LiLaW2O8 (lithium lanthanum tungstate) in I-4, no. 82 was studied in PET-OMAD-S (machine-learned potential), where its atomic volume equals 13.5 Å³ per atom. layered perovskite Sr2MoO4 (+0.8% equibiaxial strain in (100)) was studied in DFT-PBEsol, where its atomic volume equals 13.9 Å³ per atom. Within SevenNet-0 (machine-learned potential), Ga4Al2P3Sb3 in P-4m2, no. 115 (+1.2% uniaxial strain parallel to [110]) is found to have an atomic volume of 24.9 Å³ per atom. Within GFN1-xTB (tight binding), ordered In0.2Al0.8P in R3m, no. 160 (-1% uniaxial strain parallel to [0001]) is found to have an atomic volume of 22.4 Å³ per atom. Within rev-vdW-DF2, Ta4WN4Cl4 in P3m1, no. 156 is found to have an atomic volume of 17.3 Å³ per atom. Within optB88-vdW, Sc6InN7 in R-3m is found to have an atomic volume of 11.7 Å³ per atom. TaSbO in C2/m, no. 12 was studied in DFT-PBEsol, where its atomic volume equals 22.7 Å³ per atom. Within SevenNet-0 (machine-learned potential), CoCuSbP in P3m1 is found to have an atomic volume of 15.7 Å³ per atom. Within PBE+D3, CsCu2I3 in Cmcm, no. 63 is found to have an atomic volume of 35.2 Å³ per atom. In the lab, CsCu2I3 (Cmcm) shows a volume of 34.94 Å³/atom (diffraction). PbBi2Te4 in I-4m2, no. 119 (P = 6 GPa) was studied in MACE-MPA-0 (machine-learned potential), where its atomic volume equals 32.6 Å³ per atom. Within SCAN, Fe2PtPd3Ni6 in Pmm2, no. 25 is found to have an atomic volume of 12.2 Å³ per atom. KBiO2 in P6_3/mmc, no. 194 was studied in SevenNet-l3i5 (machine-learned potential), where its atomic volume equals 21.3 Å³ per atom. As measured, KBiO2 (C2/c) has a volume of 18.92 Å³/atom (diffraction). Hf3TiO8 in Cmmm was studied in DFT-r2SCAN, where its atomic volume equals 10.3 Å³ per atom. Within DFT-PBEsol, L21 MnFe2Al (remark: not the ground state) is found to have an atomic volume of 11.0 Å³ per atom. Si2CN4 in Aea2, no. 41 (+2.4% equibiaxial strain in (001)) was studied in DFT-PBE, where its atomic volume equals 14.0 Å³ per atom. In2Ga2SeTe3 in Fmm2 (-3% biaxial strain in the (100) plane) was studied in RPBE, where its atomic volume equals 31.1 Å³ per atom. Within PBE+D3(BJ), HfPtS2Se2 in Pm, no. 6 (-2% uniaxial strain parallel to [010]) is found to have an atomic volume of 20.8 Å³ per atom. Within MACE-MPA-0 (machine-learned potential), ordered Hf0.5Zr0.5MoO4 in C222, no. 21 is found to have an atomic volume of 14.2 Å³ per atom. MnFeTe2 in P-3m1, no. 164 was studied in DFT-PBE, where its atomic volume equals 19.8 Å³ per atom. GaScSi2O7 in C2, no. 5 was studied in DFT-PBE, where its atomic volume equals 11.2 Å³ per atom. Within DFT-PBE, orthorhombic Tl-2201 in Cmce, no. 64 (-0.8% equibiaxial strain in (001)) is found to have an atomic volume of 16.5 Å³ per atom. In the lab, unstrained Tl2Ba2CuO6 (Cmce) shows a volume of 15.87 Å³/atom (diffraction). Within GFN1-xTB (tight binding), SiGe in Ama2 (-2% uniaxial strain along [010]) is found to have an atomic volume of 23.0 Å³ per atom. Within optB88-vdW, rutile hafnium oxide is found to have an atomic volume of 12.5 Å³ per atom. In the lab, HfO2 (P21/c) shows a volume of 11.53 Å³/atom (diffraction). Within rigid-ion Morse (force field), MgCr2O4 in I41/amd (+1% biaxial strain in the (001) plane) is found to have an atomic volume of 10.6 Å³ per atom. When unstrained MgCr2O4 (I41/amd) is measured, the volume is 10.31 Å³/atom (diffraction). Within DFT-PBEsol, ordered MgHf0.5Zr0.5O3 in P4/mmm, no. 123 is found to have an atomic volume of 13.4 Å³ per atom. ZrTaNbN3 in Amm2, no. 38 (-1.5% uniaxial strain parallel to [100]) was studied in PET-OMat-S (machine-learned potential), where its atomic volume equals 11.1 Å³ per atom. NiAl (nickel monoaluminide) in R-3m, no. 166 (+1.5% equibiaxial strain in (0001)) was studied in DFT-PBE, where its atomic volume equals 12.9 Å³ per atom. In the lab, unstrained NiAl (Pm-3m) shows a volume of 11.96 Å³/atom (diffraction). Within MACE-MPA-0 (machine-learned potential), ordered Cd0.5Zn0.5O in Pmn2_1, no. 31 is found to have an atomic volume of 14.4 Å³ per atom. Within PET-MAD-S 1.6 (machine-learned potential), TlNaTiF6 in F-43m is found to have an atomic volume of 16.2 Å³ per atom. CaZrPd4Bi2 in R-3m, no. 166 (+0.5% equibiaxial strain in (0001)) was studied in PET-MAD-S 1.6 (machine-learned potential), where its atomic volume equals 20.7 Å³ per atom. Within rev-vdW-DF2, CdI2-type FeBr2 in P-3m1 is found to have an atomic volume of 24.0 Å³ per atom. In experiments on it, the volume is 25.63 Å³/atom (293 K, diffraction). Within MACE-MPA-0 (machine-learned potential), Mg3SeTe2 in P-6m2 is found to have an atomic volume of 25.0 Å³ per atom.